PBE predicts that orthorhombic MgZn2O3 [Cmc21] has a maximum first-shell O–neighbour separation r_max of 2.018 Å. optB88-vdW predicts that monoclinic V2TaNbS8 [C2/m] has a V/N of 18.2 Å³ per atom. r2SCAN gives cubic Pb2HfSnO6 [Fm-3m] a calculated min. direct gap of 3.097 eV. PBEsol predicts that tetragonal YHF2 [P4/mmm] has a bulk modulus B0 of 60 GPa. PET-OMAD-S (machine-learned potential) gives orthorhombic HfSnS4 [Cmmm] (under uniaxial strain of +1.5% in the [100] direction) a V/N of 22.7 Å³ per atom. r2SCAN gives rhombohedral CdHgSe2 [R3m] (remark: doubtful: it includes the strain energy of another functional's geometry) a total energy with respect to the P3m1 structure of -2.17 meV atom⁻¹. GW (G0W0@PBE) gives monoclinic Ga3AlP2As2 [Cm] a calculated VBM–CBM gap of 1.85 eV. r2SCAN predicts that orthorhombic NaLaTi2O6 [Pmm2] (pressure: 2.5 GPa) has a calculated VBM–CBM gap of 2.52 eV. PET-MAD-S 1.6 (machine-learned potential) predicts that CuAu-ordered GaAlN2 has a min. optical phonon freq. at Γ (imag. as negative) of 264.2 cm⁻¹. HSE06@PBE gives MgCdSSe [P3m1] (-1.2% biaxial strain in the (10-10) plane) a calculated min. direct gap of 2.195 eV. SevenNet-l3i5 (machine-learned potential) predicts that SnGe3 [Cm] (+4.5% shear strain between [001] and [100]) has a strain-induced change in total energy of 3.119 meV atom⁻¹ and a shear stress of 0.828 GPa. PBE gives cubic Li4CoF7 [F-43m] (+1.5% biaxial strain parallel to (001), zero out-of-plane strain) (remark: doubtful: the cells may differ in a second way, such as a distortion that only some of them made, so their differences needn't come from the stated change) a calculated VBM–CBM gap of 0.20 eV. PBE predicts that tetragonal MoPdGe [P4/nmm] has an electronic DOS in a window of about ±0.2 eV centered on the Fermi energy of 0.630 states/eV per atom. PBE+U gives BaSrTi2O6 [Amm2] (remark: doubtful) a hole effective mass mh* harmonically averaged over directions of 1.155 m_e. LDA predicts that rhombohedral InSbSe2Te [R3m] has a min. optical phonon freq. at Γ (imag. as negative) of 47.83 cm⁻¹. Tersoff (force field) gives Si4C [Cm] (+1% biaxial strain in the (0001) plane, other dimensions held) a strain-induced change in total energy of 2.683 meV atom⁻¹ and a mean in-plane stress σ∥ (positive = tensile) of 2.665 GPa. PET-OMat-S (machine-learned potential) predicts that hexagonal Ta2Nb3P5 [P-6m2] has a V/N of 16.1 Å³ per atom. PBEsol gives orthorhombic Ge2ZrTiO6 [Pmm2] a V/N of 13.1 Å³ per atom. PBE+U predicts that monoclinic Na3CoF6 [P21/c] has an a-axis length of 5.560 Å, a b-axis length of 5.812 Å, a unit-cell edge length c of 9.636 Å and an angle β between the conventional lattice vectors a and c of 124.3 deg. rigid-ion Morse (force field) predicts that Ba3Zr2SnO9 [P-3m1] (remark: without LO-TO splitting) has a maximum zone-center phonon frequency (no LO-TO splitting) of 897 cm⁻¹. AM05 gives CrVO4 [Pmn21] (remark: doubtful: the average over energy may be far from the value at the Fermi level itself, and can even change the other way) a near-EF spin polarization of 90.70 %. PBE gives a nanosheet of TiNbS4 a magnetization M of 0.17 μB/atom. PBE predicts that rhombohedral InGaAs2 [R-3m] (biaxial ε∥ = +0.8%, (0001) plane) has an electronic DOS in a window of about ±0.2 eV centered on the Fermi energy of 0.568 states/eV per atom, a mean carrier speed at the Fermi energy of 7.531 10⁵ m/s, a strain-induced change in total energy of 0.348 meV atom⁻¹ and a mean in-plane stress σ∥ (positive = tensile) of 0.519 GPa. r2SCAN gives rhombohedral LiBiO3 [R-3] (remark: doubtful) a hole effective mass mh* harmonically averaged over directions of 3.613 m_e. PBEsol gives orthorhombic TiRu3Al6 [Amm2] (biaxial ε∥ = +2%, (010) plane) a V/N of 14.4 Å³ per atom. PBEsol predicts that rhombohedral Mg2CdZn5O8 [R3m] (remark: doubtful: the gap is so narrow that the bands may be inverted) has a hole effective mass mh* harmonically averaged over directions of 0.653 m_e. PBE gives rhombohedral Li2TaVO6 [R-3] a formation energy of -2.43 eV atom⁻¹. LDA predicts that trigonal ScIn2N3 [P3m1] has a min. optical phonon freq. at Γ (imag. as negative) of 73.02 cm⁻¹. LDA (VWN) predicts that V3Re [P4/mmm] (on the lattice of Mo3Re) has an electronic DOS in a window of about ±0.2 eV centered on the Fermi energy of 1.318 states/eV per atom and a mean carrier speed at the Fermi energy of 3.289 10⁵ m/s. optB88-vdW predicts that alpha-NiS has a V/N of 13.5 Å³ per atom. Experiment gives NiS (P63/mmc) a volume of 13.60 Å³/atom (diffraction). LDA predicts that cubic ZnPb3 [Fm-3m] has a formation energy of 0.19 eV atom⁻¹. Stillinger-Weber (force field) gives trigonal CdZnS2 [P3m1] (biaxial ε∥ = +4.5%, (0001) plane) a V/N of 23.4 Å³ per atom.